## SrCo2HfO6 [R-3c]
PBE+U results
magnetic moment: 0.00 Bohr magnetons per atom

## Sr2SnMnO6 [P4/mmm]
DFT (PBEsol) results
remark: not the ground state
magnetic moment: 0.30 Bohr magnetons per atom

## HfFeAs [Pnma]
DFT (PBE) results
magnetic moment: 0.00 Bohr magnetons per atom

## Ba2TiTaO6 [P4/mmm]
SCAN results
magnetic moment: 0.07 Bohr magnetons per atom

## CoSn [P63/mmc]
DFT (PBE) results
magnetic moment: 0.41 Bohr magnetons per atom

## Fe3Mn6GeSi2 [P-3m1], -1.5% biaxial strain in the (0001) plane
WC results
magnetic moment: 0.54 Bohr magnetons per atom

## lithium nickel dioxide [C2/m], at 10 GPa
LAK results
magnetic moment: 0.25 Bohr magnetons per atom

## Ag2CoSn [Pmm2]
DFT (PBE) results
magnetic moment: 0.37 Bohr magnetons per atom

## AgMnSi3O8 [Pc]
PBE+U results
magnetic moment: 0.31 Bohr magnetons per atom

## LaMn4C4 [P42/n]
DFT (PBE) results
magnetic moment: 0.10 Bohr magnetons per atom

## Mn4PdO5 [P2/m]
r2SCAN meta-GGA results
magnetic moment: 0.00 Bohr magnetons per atom

## RuBiFe2O6 [R3]
PW91 results
remark: doubtful
magnetic moment: 0.10 Bohr magnetons per atom

## MoReS2Se2 [P3m1]
r2SCAN meta-GGA results
magnetic moment: 0.13 Bohr magnetons per atom

## Sr2TiRuO6 [P4/mmm], on the lattice of Ba2TiRuO6
DFT (PBE) results
magnetic moment: 0.03 Bohr magnetons per atom

## cubic strontium nickel tungstate [Fm-3m], at 2 GPa
DFT (PBE) results
magnetic moment: 0.20 Bohr magnetons per atom

## Rh2Cu [I4/mcm]
DFT-LDA results
magnetic moment: 0.44 Bohr magnetons per atom

## CdI2-type iron dichloride, started as octahedral (1T)
rev-vdW-DF2 results
magnetic moment: 1.33 Bohr magnetons per atom
measured: FeCl2 (R-3m): saturation moment per atom = 1.467 μB (single crystal, in a saturating field, 4.2 K, saturation magnetisation above the metamagnetic transition)

## NaMgMnF6 [C2/c]
r2SCAN meta-GGA results
magnetic moment: 0.45 Bohr magnetons per atom

## CrCuSeTe [P3m1]
PW91 results
magnetic moment: 0.76 Bohr magnetons per atom

## WCrGa8 [C2/m]
DFT (PBEsol) results
magnetic moment: 0.17 Bohr magnetons per atom

## PbVO3 [P4mm], +1.5% biaxial strain in the (001) plane
DFT (PBE) results
magnetic moment: 0.00 Bohr magnetons per atom

## Co2Cu [I4/mmm]
DFT (PBEsol) results
magnetic moment: 1.06 Bohr magnetons per atom

## MoZrSe2Te2, sheet
MS2 results
magnetic moment: 0.23 Bohr magnetons per atom

## LaFe3Si2 [P6/mmm], spins alternating (0001) planes
DFT (PBE) results
magnetic moment: 0.00 Bohr magnetons per atom